DFT results

At the r2SCAN level, ZrHfN in Pmn2₁ shows an energy of formation of -1.37 eV/atom. At the HSE06 level, In2AsP in P-4m2 shows a static permittivity of 13.3. According to r²SCANh, LiNbO3-type lithium metatantalate has a calculated least direct gap of 5.28 eV, a calculated band gap with spin-orbit coupling of 5.13 eV, a density of 7.51 g/cm³ and an energy above competing phases of -39 meV/atom. Experiment gives it a smallest direct gap of 4.9 eV (298 K), a band gap of 4.64 eV (optical absorption edge) and a density of 7.43 g/cm³. At the HSE06 level, ordered Mg₀.₅Hg₀.₅Te in R3m shows a calculated band gap of 0.99 eV. At the r2SCAN level, the (201̄) surface of ethenetetracarbonitrile (C₆N₄) in P4₂/mnm shows a surface energy of 0.09 J/m2. According to r2SCAN, Bi₂ZnCa in I4/mmm has an energy of formation of -0.45 eV/atom. According to r2SCAN, Si2BP in I-42d has a calculated band gap of 0.55 eV. According to GW (G0W0@r²SCAN), ordered CdTe₀.₁₂₅Se₀.₈₇₅ in F4̄3m (start: r²SCAN) has a calculated band gap of 1.53 eV.